Q: What does revPBE+D3(BJ) give for a neutral Se_Sn center (next to 6 Se) in trigonal Sn2SSe3 in P3m1, no. 156 (24-atom supercell)?
A: The calculated widest gap near the Fermi level is 0.602 eV and the calculated gap between filled and empty levels is 0.602 eV.

Q: What does PBEsol give for an orthorhombic CoWSi(100) slab in Pnma, no. 62 (film thickness 12.0 Å)?
A: The mean distance to the nearest neighbour is 2.333 Å, the distance between the film's outermost nuclei is 11.71 Å and the shortest distance between two atoms is 2.208 Å.

Task: estimate the PBEsol result for a cubic Au(111) slab in Fm-3m, no. 225 (film thickness 4.7 Å).
Answer: calculated band gap 0.00 eV
As measured, bulk Au (Fm-3m) has a band gap of 0 eV (a metal, no gap).

Q: What does PBE+D3(BJ) give for Hf3ZrS6Se2 in Cm?
A: The lattice constant a is 24.21 Å, the lattice constant b is 3.640 Å and the lattice constant c is 6.303 Å.

Task: estimate the PBE+D3(BJ) result for a sheet of Sb2STe2 in R3m (1 layer) (remark: doubtful).
Answer: ionization energy 4.81 eV

Q: What does LDA give for the (110) surface of NaSi2N3 in Cmc21 (9.5 Å film) (remark: doubtful: it includes the strain energy of another functional's geometry)?
A: The surface energy is 1.68 J/m².

Task: estimate the LDA result for Cd2STe in Pmn21.
Answer: formation energy -0.50 eV per atom

Q: What does PBEsol give for the (110) surface of zinc-blende SiGe in F-43m (5.9 Å film, hydrogen-capped)?
A: The distance between the film's outermost nuclei other than H is 3.878 Å and the shortest distance between two atoms other than H is 2.390 Å.

Task: estimate the MACE-MPA-0 (machine-learned potential) result for cubic ZnMg3O4 in Pm-3m, no. 221.
Answer: highest zone-centre vibration of the computed cell 479.7 cm⁻¹ and energy of mixing from ZnO and MgO in the Fm-3m structure -6.927 meV/atom

Task: estimate the SevenNet-l3i5 (machine-learned potential) result for trigonal NaK3TeSeO6 in P3, no. 143.
Answer: highest zone-centre vibration of the computed cell 776.8 cm⁻¹ and energy of mixing from K3NaTe2O6 and K3NaSe2O6 in the P-3 structure 1.260 meV/atom

Q: What does PBEsol give for a neutral V_S center (site 2 of 2) in hexagonal MgS in P6_3mc, no. 186 (supercell size: 32 atoms, chemical potential limit: S-rich)?
A: The formation energy is 4.23 eV.

Q: What does MACE-MPA-0 (machine-learned potential) give for the (10-10) surface of Cu2InAlO4 in P-3m1 (8.0 Å film)?
A: The surface energy is 0.52 J/m².

Task: estimate the r2SCAN result for trigonal AlSrSiH in P3m1, no. 156.
Answer: lattice constant a 4.217 Å, lattice constant c 4.971 Å, density 3.116 g/cm³, mean distance to the nearest neighbour 2.112 Å and mean distance from Al to its nearest neighbour 1.736 Å
Experimentally, it has a = 4.214, c = 4.952 Å (powder).

Q: What does EAM (force field) give for the (001) surface of Fe2CoPt in Cmcm (4.1 Å film)?
A: The surface energy is 2.32 J/m².

Q: What does r2SCAN give for monoclinic Zr2Hf4C5N in Cm, no. 8?
A: The volume is 12.5 Å³ per atom.

Task: estimate the PET-OMat-S (machine-learned potential) result for hexagonal NiSe in P6_3/mmc, no. 194.
Answer: formation energy -0.23 eV per atom
As measured, NiSe (phase not stated) has a formation enthalpy of -14.1 kcal/mol, or -0.306 eV/atom (298 K).